DFT results

We ran DFT (r2SCAN) on NdNaO₂ (No. 166) (remark: 4f moments left out) and found that its net magnetic moment μ is 0.00 μB per atom.
When Pu₆NpO₁₂ (No. 148) is calculated with DFT (r2SCAN), the atomic volume is 15.2 Å³/atom.
When WSm₂Ba₃O₉ (No. 164) is calculated with DFT (r2SCAN), the r2SCAN electronic dielectric constant is 4.33.
We ran DFT (r2SCAN) on TaON (C2/m) (remark: without LO-TO splitting) and found that its highest Γ-point phonon frequency is 961 cm⁻¹. Measurements on TaON (P21/c) find a highest zone-centre phonon of 835 cm⁻¹ (powder, Raman at ambient conditions).
We ran DFT (r2SCAN) on Ti₅P₃ (No. 193) and found that its formation energy per atom is -1.21 eV per atom.
When Cd2Sb2O7 (Fd-3m) is calculated with a search for surface states (r2SCAN) (remark: a learned potential puts a cut that couldn't be used 0.14 J/m² lower), the calculated total in-gap energy width of surface states is 1.32 eV.
We ran DFT (r2SCAN) on BeMgSe₂ (No. 122) and found that its formation energy per atom is -1.16 eV per atom.
We ran DFT (r2SCAN) on HfSiO4 (F-43m) and found that its atomic volume is 22.9 Å³/atom. As measured, HfSiO4 (I41/amd) has a volume of 10.73 Å³/atom (diffraction).
We ran r2SCAN+rVV10 on Ba2Ni2Si (R-3m) and found that its bulk modulus is 31 GPa.
We ran r2SCAN+rVV10 on WSr₃O₆ (No. 14) and found that its net magnetic moment μ is 0.00 μB per atom.
When ScMnPt2 (Fm-3m) is calculated with DFT (r2SCAN), the atomic volume is 16.4 Å³/atom.
We ran r2SCAN+U on MgCaGeO₄ olivine and found that its calculated Eg^dir is 4.47 eV.